First-principles data

hexagonal Pb2CuS3 (#174) was studied in LDA, where its mean density of states in a window of roughly ±0.2 eV centred on EF equals 0.757 states/eV per atom.

hexagonal Mg4LaNi (#189) was studied in PBE, where its lattice constant a equals 10.34 Å and its c-axis lattice parameter equals 4.398 Å.

tetragonal Hf2CO2 (#119) (P = 3 GPa) was studied in PBE, where its V/N equals 14.4 Å³/atom.

Within r2SCAN, PtSn4-type IrSn4 ((001) in-plane biaxial strain of +0.75%) is found to have a maximum distance from Ir to its first-shell neighbors of 2.772 Å and a strain along the (001) plane normal of -0.514 %.

tetragonal KIn2CP (#99) ((110) in-plane biaxial strain of -1.5%) was studied in r2SCAN, where its strain along the (110) plane normal equals 0.503 %.

hexagonal BN ((0001) in-plane biaxial strain of -1.5%) was studied in r2SCAN+rVV10, where its lattice constant a equals 2.464 Å, its c-axis lattice parameter equals 6.510 Å, its density equals 2.408 g cm⁻³, its average nearest-neighbor distance equals 1.422 Å, its shortest N–neighbor distance in the first coordination shell equals 1.422 Å and its maximum distance from N to its first-shell neighbors equals 1.422 Å. As measured, unstrained BN (hexagonal, P63/mmc) has a density of 2.25 g/cm³ (theoretical). As measured, unstrained BN (hexagonal, graphite type, P63/mmc) has a = 2.51, c = 6.69 Å (298 K).

tetragonal CdSnO2 (#99) was studied in rev-vdW-DF2, where its minimum optical phonon frequency ω_min at the Γ point (imaginary modes negative) equals 111.6 cm^-1.

orthorhombic MnFeCo2 (#44) ((001) in-plane biaxial strain of +2.4%) was studied in PBEsol (remark: doubtful), where its energy relative to the unstrained structure equals 14.30 meV per atom.

Within PBE+U, Cr2O3F (Amm2) is found to have a lattice constant a of 9.012 Å, a cell parameter along the b axis of 6.344 Å and a c-axis lattice parameter of 6.676 Å.

Within PBEsol+D3(BJ), cubic AlP ((001)-plane biaxial strain: +1.6%, cell clamped out of plane) is found to have a CBM effective mass of 0.32 m0.

tetragonal RhNiAl2 (#123) was studied in MACE-MPA-0 (machine-learned potential), where its stiffness matrix element C44 equals 107.9 GPa.

Within PBE, tetragonal Mg3ZnS2Se2 (#139) ([100] axis strained uniaxially by +2.25%) (remark: doubtful: the gap is so narrow that the bands may be inverted) is found to have a CBM effective mass of 0.25 m0.

InBAs2 (P-4m2) (+4.5% biaxial strain in the (001) plane, other dimensions held) was studied in PET-OMAD-S (machine-learned potential), where its minimum optical phonon frequency ω_min at the Γ point (imaginary modes negative) equals 86.08 cm^-1.

Within mBJ, orthorhombic In2AlGaO6 (#44) is found to have a calculated direct gap Eg,dir of 4.476 eV.

Within PBEsol, orthorhombic SnS (#62) is found to have a maximum distance from Sn to its first-shell neighbors of 2.676 Å.

Within r2SCAN, monoclinic Ni4Sn3Si (#6) is found to have a mean density of states in a window of roughly ±0.2 eV centred on EF of 0.303 states/eV per atom.

rhombohedral MgS2 (#166) (under +3% shear between [0001] and [1-100]) was studied in PBEsol, where its minimum optical phonon frequency ω_min at the Γ point (imaginary modes negative) equals 156.3 cm^-1.

Within r2SCAN, trigonal TaW3Mo2N6 (#156) ((0001) in-plane biaxial strain of -1.6%) is found to have a lattice constant a of 2.833 Å, a c-axis lattice parameter of 17.44 Å, a density of 13.82 g cm⁻³, an average nearest-neighbor distance of 2.171 Å, a shortest Mo–neighbor distance in the first coordination shell of 2.194 Å and a maximum distance from Mo to its first-shell neighbors of 2.233 Å.

Within PBE, tetragonal CaMnSi (#129) ([001] axis strained uniaxially by +1.5%) is found to have a mean density of states in a window of roughly ±0.2 eV centred on EF of 0.708 states/eV per atom, an electron spin polarization in an energy window around EF of -13.00 % and a largest local spin magnetic moment μ_spin of 2.063 Bohr magnetons. Experimentally, unstrained CaMnSi (P4/nmm) has an ordered moment of 2.84 μB (powder, for Mn, neutron diffraction).

Within r2SCAN, orthorhombic Ge2SeTe (#31) is found to have a reciprocal of the direction-averaged inverse hole effective mass of 0.204 m0.

Within HSE06@PBE, tetragonal HfS2 (#137) is found to have a calculated electronic band gap of 1.63 eV. In experiments on HfS2 (phase not stated), the band gap is 1.96 eV (single crystal, 298 K, indirect, E perpendicular to c, optical transmission).

Within PBEsol, tetragonal BaCr2SnO6 (#123) (with the lattice vectors of BaTi2SnO6) is found to have an average nearest-neighbor distance of 2.115 Å and a ⟨dNN⟩ (Cr site, 6-fold coordination) of 1.969 Å.

4H-SiC (P63mc) (+1% uniaxial strain along [11-20]) was studied in HSE03, where its calculated electronic band gap equals 2.88 eV. In the lab, unstrained SiC (4H polytype, P63mc) shows a band gap of 3.26 eV.

orthorhombic Ca3BeF8 (#65) was studied in PBE (remark: without LO-TO splitting), where its highest phonon wavenumber at q = 0 (without LO–TO splitting) equals 453 cm^-1.

monoclinic RuVO4 (#14) was studied in SevenNet-0 (machine-learned potential), where its minimum optical phonon frequency ω_min at the Γ point (imaginary modes negative) equals 85.89 cm^-1.

MoRu (P4/mmm) was studied in PBE, where its minimum optical phonon frequency ω_min at the Γ point (imaginary modes negative) equals 144.5 cm^-1.

Within PBE, monoclinic LuGa3O6 (#8) is found to have a CBM effective mass of 0.26 m0.

cubic Pb2HfZrO6 (#225) was studied in PBE, where its reciprocal of the direction-averaged inverse hole effective mass equals 0.452 m0.

Co2Cu (P-3m1) (+2% biaxial strain in the (0001) plane) was studied in MACE-MPA-0 (machine-learned potential), where its energy relative to the unstrained structure equals 10.51 meV per atom and its direction-averaged in-plane stress σip (positive for tension) equals 7.084 GPa.

tetragonal Ta2O5 (#139) was studied in LDA, where its density equals 5.629 g cm⁻³, its average nearest-neighbor distance equals 1.900 Å, its lattice constant a equals 5.222 Å, its c-axis lattice parameter equals 9.562 Å and its minimum distance from Ta to any other atom equals 1.878 Å. Experiment gives Ta2O5 (phase not stated) a density of 8.02 g/cm³.

MgAgAs-type LuAuSn was studied in SCAN, where its V/N equals 23.3 Å³/atom. Experiment gives it a volume of 23.58 Å³/atom (diffraction).

monoclinic Mo6C5 (#12) was studied in PBE, where its mean density of states in a window of roughly ±0.4 eV centred on EF equals 0.601 states/eV per atom.